Within optB88-vdW, AgCu (Pm-3m) is found to have an elastic constant C44 of 71.21 GPa and a Poisson's ratio (Hill average) of 0.407.

Within r2SCAN, In3AlAs2Sb2 (P3m1) (ε_[0001] = -1%, uniaxial) is found to have a volume of 30.1 Å³/atom.

MgCd3ZnTe5 (R3m) was studied in r²SCAN0, where its theoretical band gap equals 2.73 eV.

Within r2SCAN, ordered Cd0.5Hg0.5S (R3m) (pressurized to 1.5 GPa) is found to have a volume of 25.1 Å³/atom.

Within r²SCAN+D3(BJ), Zr3Se2Te4 (P-3m1) is found to have a volume of 29.0 Å³/atom.

Within WC, CaGeN2 (I-42d) is found to have an energy of formation of -0.95 eV/atom.

Li2ZnBr3Cl (Cm) was studied in r2SCAN, where its static permittivity equals 4.9.

InSiTe3 (P-31m) (-1.6% uniaxial strain along [1-100]) was studied in r2SCAN, where its theoretical smallest direct gap equals 0.960 eV.

Within HSE06, KLi3AgNBr2 (R3m) is found to have a hole mass (harmonic mean over directions) of 0.176 m_e.

NaZnSb (sodium zinc antimonide) (F-43m) was studied in MACE-MPA-0 (machine-learned potential), where its bulk modulus equals 32 GPa.

Within PBEsol, scheelite-type LuVO4 (I41/a) (at 20 GPa) is found to have a volume of 10.1 Å³/atom. Experiment gives LuVO4 (I41/amd) at ambient pressure a volume of 12.80 Å³/atom (298 K, diffraction).

Ca3Tl3SeS2Cl3 (Cm) was studied in rVV10, where its theoretical band gap equals 2.37 eV.